First-principles data

At the PBEsol+SOC level, Ba2PrSbO6 [R-3] (remark: doubtful) shows a largest spin moment on one atom of 1.763 μB and a largest orbital moment on one atom, in size of 1.529 μB.
At the DFT-PBEsol level, Al on the Sn site (Al<sub>Sn</sub>) (next to 3 Ge and 1 Sn) in Sn<sub>3</sub>Ge<sub>3</sub>Si<sub>2</sub> [Pm, #6] (1/12 substitution) shows a density of states within about 0.4 eV of the Fermi level of 0.143 states/eV per atom.
At the r2SCAN+SOC level, the (100) surface of NbPtPd4 [Cmmm] (7.8 Å film) shows a density of states within about 0.2 eV of the Fermi level of 0.631 states/eV per atom.
At the HISS level, a (010)-oriented PbClBr surface [Pnma, #62] (9.1 Å slab) (remark: doubtful: it includes the strain energy of another functional's geometry) shows a surface energy of 0.1 J/m2.
At the PBEsol+DMFT level, Cs on the Ba site (Cs<sub>Ba</sub>) in cubic BaFeO<sub>3</sub> (1/8 substitution) shows a largest lasting moment of a d shell in the paramagnet of 3.738 μB and a largest instantaneous moment of a d shell of 3.905 μB.
According to DFT-r2SCAN, Y<sub>2</sub>Sc<sub>2</sub>CdIn<sub>11</sub> [I4mm, #107] (pair arrangement: intermediate) has a density of states within about 0.4 eV of the Fermi level of 0.399 states/eV per atom.
At the MS-PBEl level, a neutral Mo monovacancy (V<sub>Mo</sub>) in MoNi<sub>3</sub> [P6<sub>3</sub>/mmc, #194] (24-atom supercell, Ni-rich conditions) (remark: doubtful: it includes the strain energy of another functional's geometry) shows a defect formation energy of 1.2 eV.
At the Stillinger-Weber (force field) level, Cd<sub>2</sub>HgTe<sub>3</sub> [Cmc2<sub>1</sub>, #36] shows a shear modulus (Hill average) of 17.98 GPa, a Young's modulus (Hill average) of 47.27 GPa, an energy of mixing from CdTe and HgTe in the P63mc structure of 0.009 meV/atom, a Poisson's ratio (Hill average) of 0.315, a longitudinal speed of sound in a polycrystal of 3.174 km/s and a transverse speed of sound in a polycrystal of 1.650 km/s.
Measurements on Mg2Y (P63/mmc) find a volume of 25.47 Å³/atom (diffraction). According to MEAM (force field), Mg<sub>2</sub>Y [I4<sub>1</sub>/amd, #141] has a volume of 25 Å³/atom.
At the DFT-r2SCAN level, TaAg<sub>3</sub>Pt [Cm, #8] shows an elastic Debye temperature of 260.4 K.
Experiment gives BP (sphalerite) a band gap of 2.1 eV (298 K, approximate). According to AM05, wurtzite boron phosphide has a calculated widest gap near the Fermi level of 0.893 eV and a calculated gap between filled and empty levels of 0.893 eV.
According to DFT-r2SCAN, Ba2ZnAsSb [P21/m] has a calculated widest gap near the Fermi level of 0.635 eV and a calculated gap between filled and empty levels of 0.635 eV.